Simulation summary

* Al2GaP3 (Imm2, #44), neutral point defect H_i, simulation box of 30 atoms: DFT-PBE maximum host-atom displacement 0.913 Å
* MoW2TaSe8 (Pmm2, #25), neutral point defect V_W (site 1 of 2), vs. pure elements, 24 atoms/cell: DFT-PBE (remark: doubtful: it includes the strain energy of another functional's geometry) defect formation energy 2.93 eV
* Cd5SeTe4 (R3m), (010) surface, 6.8 Å film: DFT-PBE theoretical band gap Eg 1.72 eV; vs lab value: bulk Cd5SeTe4 (alloy, F-43m): band gap = 1.43 eV (photoluminescence)
* orthorhombic GeS (Pnma), sheet, 4 layers: DFT (LDA) ionization potential (IP) 5.22 eV; vs lab value: GeS (orthorhombic layered, Pnma): ionisation energy = 5.74 eV (XPS)
* double perovskite ScNaCs2Cl6 (Fm-3m, #225), point defect La_Sc, sublattice concentration 1/4: DFT-PBEsol lattice constant a 10.55 Å, ⟨d⟩ from the doped site to its 6 NNs 2.707 Å, ΔV/V (per-atom volumes) 4.324 %
* ZnGeN2 (R3m), (11-20) surface, 9.7 Å film: DFT-PBE theoretical minimum vertical band gap 0.309 eV; vs lab value: bulk ZnGeN2 (Pna21): band gap = 3.42 eV (powder)
* ordered Hf0.75Zr0.25Se2 (P-3m1, #164), nanosheet, 2L: DFT (LDA) electron affinity 5.39 eV
* Al8Cu2PtIr (C222, #21), point defect Si_Al (next to 11 Al, 2 Cu and 2 Ir), sublattice concentration 1/24: DFT-PBE substitution energy 0.37 eV
* Ge3As4 (P-43m): DFT (LDA) V/N 22.7 Å^3/atom
* GeSb2Se4, neutral point defect Ge_Sb (site 2 of 2) in a sheet, simulation box of 28 atoms: DFT (LDA) (remark: doubtful) net μ_spin per cell 0.000 μ_B, maximum site-projected spin moment 0.000 μ_B
* CoNiSi4 (R-3m): DFT (LDA) density of states N(E) averaged over approximately EF ± 0.2 eV 0.202 states/eV per atom
* Si2GeC (P-4m2, #115): DFT (LDA) density of states N(E) averaged over approximately EF ± 0.4 eV 0.164 states/eV per atom